| Compound | Space group | Case | Method | Remark | Calculated E_gap [eV] | experiment |
|---|---|---|---|---|---|---|
| ordered Sn₀.₁₂₅Si₀.₈₇₅ | Cm | - | hybrid DFT (HSE06) | doubtful: the step to a band edge, which was taken from another method's bands, may not hold here | 0.88 | - |
| SnGe₂Si₃N₈ | Pm | ε_[100] = -3%, uniaxial | DFT (LDA) | - | 2.49 | - |
| zinc-blende indium(III) phosphide | - | ε_[110] = -2.25%, uniaxial | GW (G₀W₀@LDA) | - | 1.16 | unstrained InP (cubic (-43m), F-43m): band gap = 1.35 eV |
| BaMgHfTiO₆ | F4̄3m | - | hybrid DFT (HSE06) | - | 2.87 | - |
| ScPb2TaO6 | Amm2 | +2% biaxial strain in the (001) plane, other dimensions held | DFT (r2SCAN) | - | 3.35 | - |
| Ga₂AlN₃ | R3 | - | HSE06@PBE | - | 3.68 | Ga2AlN3 (alloy, P63mc): band gap = 4.09 eV (film, photoluminescence peak) |
| ordered Si₀.₅Ge₀.₅ | Pmma | - | PW91 | - | 0.25 | Si0.5Ge0.5 (alloy, amorphous): optical gap = 1.45 eV (film, hydrogenated a-Si,Ge:H, about 50 at.% Ge, glow discharge, Tauc plot) |
| GaAl2N3 | P3m1 | +1.5% shear strain between [11-20] and [1-100] | DFT (r2SCAN) | - | 3.49 | GaAl2N3 (alloy, P63mc): band gap = 4.87 eV (film, optical transmittance and reflectance) |
| Li₂CuSb | F4̄3m | (001) plane strained biaxially by +2% | revPBE | - | 0.31 | - |
| CaMgO₄ | P2₁/c | - | HSE06@PBE | - | 5.85 | - |
| AgCuSn | I4mm | at a pressure of 8 GPa | DFT (PBE) | - | 0.00 | - |
| KCr₃O₈ | C2/m | ε_[001] = +2%, uniaxial | DFT (LDA) | doubtful: the gap is so narrow that the bands may be crossed or inverted | 0.11 | - |
| Ba3Zr2O7 | I4/mmm | +1.5% shear strain between [110] and [001] | optB88-vdW | - | 3.12 | - |
| LaIrGe₃ | I4mm | at a pressure of 4 GPa | DFT (LDA) | - | 0.00 | LaIrGe3 (I4mm) at ambient pressure: band gap = 0 eV (a metal, no gap) |
| rock-salt lead(II) selenide | Fm3̄m | - | DFT (PBEsol) | - | 0.17 | band gap = 0.26 eV (295 K, optical absorption edge) |
| NaZnVO4 | Cmcm | - | LAK | - | 3.73 | - |
| indium(III) fluoride (InF₃) | R3̄c | - | GLLB-SC | - | 7.64 | band gap = 8.2 eV |
| WSeTe | - | two-dimensional crystal | DFT (PBE) | - | 1.28 | - |
| magnesium silicon nitride (MgSiN₂) | R3m | - | GW (G₀W₀@PBE) | - | 3.16 | MgSiN2 (wurtzite-type superstructure, orthorhombic, Pna21): band gap = 5.6 eV (powder, X-ray absorption and emission spectroscopy) |
| CaPd₅ | P6/mmm | (0001) plane strained biaxially by +1.6% | DFT (r2SCAN) | - | 0.00 | - |
| NaBiRu₂O₆ | P4mm | - | RPBE | - | 0.00 | - |
| RuMoN₂ | P3m1 | - | hybrid DFT (HSE06) | - | 0.00 | - |
| Ba₂TiNbO₆ | P4/mmm | ε_[100] = +2%, uniaxial | DFT (LDA) | - | 0.00 | - |
| SrAu₅ | P6/mmm | - | MS2 | - | 0.00 | - |